DFT results

Crystal; Symmetry; Case; Functional; Remark; Result; measured
Co6TiGe6; P6/mmm; -4.5% biaxial strain in the (0001) plane, other dimensions held; DFT (LDA); -; electronic density of states near the Fermi level (within about 0.4 eV) 0.727 states/eV per atom; -
Cr4TlNaO8; Pmmn; -; PBE+U; -; "lattice parameter along the a axis 5.985 Å; lattice constant b 11.27 Å; lattice parameter c 5.183 Å"; -
TiMg2GeO6; R3; -1.6% biaxial strain in the (10-10) plane; rigid-ion Morse (force field); -; "strain energy Es 5.566 meV/atom; avg. in-plane stress (+ = tension) -5.557 GPa"; -
Ta2Si2CGe3; Cmm2; -; DFT-r2SCAN; doubtful: the cell's symmetry or starting geometry may have kept it from a lower structure; electronic density of states near the Fermi level (within about 0.4 eV) 0.426 states/eV per atom; -
BaPbTi2O6; P4mm; -; DFT-PBEsol; -; ΔHf -2.81 eV atom⁻¹; -
rhombohedral silver antimony ditelluride; -; -; DFT-PBEsol; -; ΔHf -0.08 eV atom⁻¹; AgSbTe2 (Fm-3m): formation enthalpy -44.5 kJ/mol (298 K, EMF)
GaInS2; P-6m2; -; PBEsol+D3; -; calculated E_gap 0.90 eV; -
NiPtCo6; P4/mmm; -; DFT (LDA); -; net magnetic moment μ 1.31 μB/atom; -
ZnMgO2; Pmc2_1; -; DFT-r2SCAN; -; "lowest optical phonon frequency at Γ (imaginary shown as negative) 99.40 cm^-1; average ε∞ 3.389; n∞ (orientational average) 1.841"; -
AgCuSn; I4/mmm; -; PET-OMat-S (machine-learned potential); -; lowest optical phonon frequency at Γ (imaginary shown as negative) 56.06 cm^-1; -
FeMnSe2; P-4m2; -1.2% biaxial strain in the (001) plane; DFT (LDA); doubtful; "strain energy Es 3.146 meV/atom; avg. in-plane stress (+ = tension) -2.389 GPa"; -
PbSi4C5; P3m1; -; DFT-r2SCAN; -; V/N 11.7 Å^3/atom; -
wurtzite indium(III) arsenide; P6_3mc; -4.5% biaxial strain in the (0001) plane, other dimensions held; DFT-HSE06; -; calculated E_gap 0.27 eV; InAs (wurtzite, P63mc): band gap 0.48 eV (nanostructure, 10 K, polarized photocurrent spectroscopy)
Nb3TaSe8; P2/m; +1% biaxial strain in the (100) plane; DFT-PBEsol; -; "electronic density of states near the Fermi level (within about 0.4 eV) 0.643 states/eV per atom; strain energy Es 1.798 meV/atom; avg. in-plane stress (+ = tension) 1.454 GPa"; -
SnHfS2Se2; -; free-standing 2D crystal, -2% uniaxial strain in its plane, at right angles to a shortest lattice vector; MS2; doubtful; ionization potential (IP) 6.22 eV; -
Zn3Cr2Li3; P4mm; +1.5% biaxial strain in the (001) plane, other dimensions held; DFT-PBE; -; "electronic density of states near the Fermi level (within about 0.2 eV) 0.516 states/eV per atom; electron spin polarization in an energy window around EF -12.06 %; maximum spin magnetic moment on a single atom 3.698 Bohr magnetons; strain energy Es 1.551 meV/atom; avg. in-plane stress (+ = tension) 1.141 GPa"; -
antifluorite dilithium selenide; -; -; HSE06@PBE; -; calculated direct band gap 4.416 eV; -
Al5BN6; R3; +0.5% biaxial strain in the (0001) plane; DFT-PBEsol; -; calculated E_gap 4.23 eV; -
TiSi2O6; C2; -; DFT-r2SCAN; -; ΔHf -3.10 eV atom⁻¹; -
Ge2SbGaTe5; P3m1; -; rev-vdW-DF2; -; V/N 28.4 Å^3/atom; -
CrWHf2N2; P4mm; -; DFT-r2SCAN; -; V/N 12.5 Å^3/atom; -
CaCdPb; P-62m; -; PBE+D3(BJ); -; ΔHf -0.41 eV atom⁻¹; -
SnGe3SSe3; Pmm2; +0.75% uniaxial strain along [001]; DFT-PBEsol; -; V/N 22.4 Å^3/atom; -
hafnium titanate; C2/m; -1.2% biaxial strain in the (001) plane; DFT-PBEsol; -; V/N 12.4 Å^3/atom; -
CuLiO; I4/mmm; -; BLYP+U; -; calculated E_gap 1.85 eV; -
cubic strontium titanium oxide; Pm-3m; at 10 GPa; DFT-HSE06; -; calculated direct band gap 3.829 eV; SrTiO3 (cubic perovskite, Pm-3m) at ambient pressure: smallest direct gap 3.75 eV (Γ-Γ)
BiAl10InBa10; Pmm2; +2.4% biaxial strain in the (001) plane, other dimensions held; DFT-r2SCAN; -; "mean nearest-neighbour (NN) spacing 3.202 Å; minimum distance from Bi to its nearest neighbors 3.567 Å; distance from Bi to its farthest first-shell neighbor 3.804 Å"; -
Ti3Ca2BaO9; Cmmm; at 1.5 GPa; rigid-ion Morse (force field); -; V/N 11.8 Å^3/atom; -
Bi2S3; -; sheet; r2SCAN+D3(BJ); -; orientationally averaged effective hole mass (harmonic average) 1.442 mₑ; -
SnMgSe2; P4mm; -; PW91; -; calculated E_gap 0.26 eV; -
GeBi2Sb2Se7; P3m1; -; rev-vdW-DF2; -; V/N 27.0 Å^3/atom; -
ZnCd2MgSe4; Imm2; -; revPBE; -; orientationally averaged effective hole mass (harmonic average) 0.289 mₑ; -